Calculations on AgCu8 [I4/mmm] with GFN1-xTB (tight binding) yield an average volume per atom of 14.6 Å³/atom.

With r²SCAN, we obtain for Pt₅InGe [P4/mmm, #123] a room-temperature resistivity of 16.2 μΩ-cm.

Calculations on InGaTe₃ [Cmc2₁, #36] with HSE06+D3(BJ) yield a calculated electronic band gap of 0.92 eV.

With HSE, we obtain for BaAg₂GeSSe₃ [P1, #1] (+2% strain applied along the [100] axis) a calculated electronic band gap of 1.24 eV.

Calculations on RbMgSb [P4/nmm, #129] (at 1.5 gigapascals) with HSE yield a calculated direct band gap of 1.753 eV.

With r²SCAN, we obtain for Cr₂MoVN₄ [P3m1, #156] a formation energy per atom of -0.67 eV/atom.

Calculations on Pt₂Pd₂Cd [Immm, #71] with optPBE-vdW yield an average DOS within approximately ±0.4 eV of the Fermi level of 1.131 states/eV per atom.

With GGA-PBEsol, we obtain for PbGe₃O₈ [Cmmm, #65] a bulk modulus B of 197 GPa.

Calculations on AuSeCl [P-1] with LDA yield a formation energy per atom of -0.14 eV/atom.

Calculations on Mg₂ZnI₆ [C2/m, #12] with SCAN0 yield a calculated electronic band gap of 4.36 eV.

With HSE, we obtain for YTiSb [P4/nmm, #129] a calculated electronic band gap of 0.00 eV.

With LDA, we obtain for monoclinic zinc molybdate an average volume per atom of 10.5 Å³/atom. Experiment gives ZnMoO4 (P-1) a volume of 14.27 Å³/atom (diffraction).

Calculations on HfPt₂Au [I4/mmm, #139] (ε_biax = -1% in the (001) plane) with r²SCAN yield a unit-cell edge length a of 4.026 Å, a c-axis lattice parameter of 8.147 Å, a ρ of 19.26 g/cm³, a ⟨dNN⟩ of 2.847 Å, a smallest first-neighbour distance of gold of 2.847 Å and a longest Au–neighbour distance in the first coordination sphere of 2.864 Å.

Calculations on ZrIr2Zn [Fm-3m] with SOGGA yield an average DOS within approximately ±0.2 eV of the Fermi level of 0.117 states/eV per atom, an orientationally averaged unscreened plasma frequency of 2.158 eV and a ρ × λ (directional average) of 68.31 10⁻¹⁶ Ω m².

With GGA-PBEsol, we obtain for LuInO2F2 [Pc] an average volume per atom of 13.0 Å³/atom.

With LC-ωPBE, we obtain for SiP [C2/m] (+3% uniaxial strain along [010]) a calculated electronic band gap of 5.56 eV. When unstrained SiP (Cmc21) is measured, the band gap is 1.71 eV.

Calculations on Cu₂ZnSnSe₃Te [Cm, #8] (ε_biax = -2.4% in the (001) plane) with TM yield an average DOS within approximately ±0.2 eV of the Fermi level of 0.048 states/eV per atom.

Calculations on ordered Ti₀.₂₅Hf₀.₇₅B [Pmm2, #25] with GGA-PBEsol yield a minimum optical phonon frequency ω_min at the Γ point (imaginary modes negative) of 119.3 cm⁻¹, an electron-phonon mass enhancement parameter λ of 0.424 and an electron mean free path at 300 K of 4.740 nm.

With GGA-PBEsol, we obtain for VIr [P2₁/m, #11] a ρ of 14.97 g/cm³, a ⟨dNN⟩ of 2.547 Å, a unit-cell edge length a of 2.712 Å, a b lattice parameter of 4.301 Å, a c-axis lattice parameter of 4.627 Å and a cell angle beta (conventional cell) of 91.72 °.

Calculations on ordered VS₁.₅Se₀.₅ [Pm, #6] with r²SCAN+rVV10 yield a minimum optical phonon frequency ω_min at the Γ point (imaginary modes negative) of 98.29 cm⁻¹.

With AM05, we obtain for Zr₂AgGa [P4/mmm, #123] (remark: without LO-TO splitting) a highest phonon wavenumber at q = 0 (without LO–TO splitting) of 221 cm⁻¹.

Calculations on In4PSb3 [R3m] (on the lattice of Ga4PSb3) with HSE (remark: doubtful) yield a calculated direct band gap of 0.216 eV.

With r²SCAN, we obtain for SnPt₃O₈ [C2/m, #12] a mean nearest-neighbour (NN) distance of platinum for a coordination number of 6 of 2.018 Å and a mean nearest-neighbour (NN) distance of tin for a coordination number of 6 of 2.049 Å.

With GGA-PBEsol, we obtain for TiTa2NbC4 [P4/mmm] (remark: doubtful) an average DOS within approximately ±0.2 eV of the Fermi level of 0.338 states/eV per atom.

Calculations on BaYF5 [P4/mmm] (-2.25% biaxial strain in the (001) plane, other dimensions held) with BLYP yield a calculated electronic band gap of 6.57 eV.

With GGA-PBEsol, we obtain for Ba₂TiTaO₆ [Fm3̄m, #225] (remark: without LO-TO splitting) a highest phonon wavenumber at q = 0 (without LO–TO splitting) of 743 cm⁻¹.

With GGA-PBEsol, we obtain for ordered Mg₀.₅Hg₀.₅S [I4₁/amd, #141] an average DOS within approximately ±0.2 eV of the Fermi level of 0.144 states/eV per atom.

Calculations on BaBi2B2O7 [R32] with r²SCAN+D3(BJ)-ATM yield an average volume per atom of 14.4 Å³/atom.

Calculations on Cs₂GeF₂Cl₄ [I4/mmm, #139] (at 4 gigapascals) with r²SCAN yield a static dielectric constant κ of 5.0.

Calculations on LuTaS₄ [C2/c, #15] (+1.5% uniaxial deformation along [001], cell otherwise fixed) with HSE yield a minimum optical phonon frequency ω_min at the Γ point (imaginary modes negative) of 67.87 cm⁻¹.

Calculations on L12 TiNi3 [Pm-3m] with TPSS yield an average DOS within approximately ±0.2 eV of the Fermi level of 0.499 states/eV per atom and a mean Fermi velocity ⟨vF⟩ of 1.899 10⁵ m/s.

Calculations on GaN (gallium(III) nitride) [P4₂/mnm, #136] with PET-OMAD-S (machine-learned potential) yield an average volume per atom of 11.9 Å³/atom. Experimentally, GaN (P63mc) has a volume of 11.52 Å³/atom (diffraction).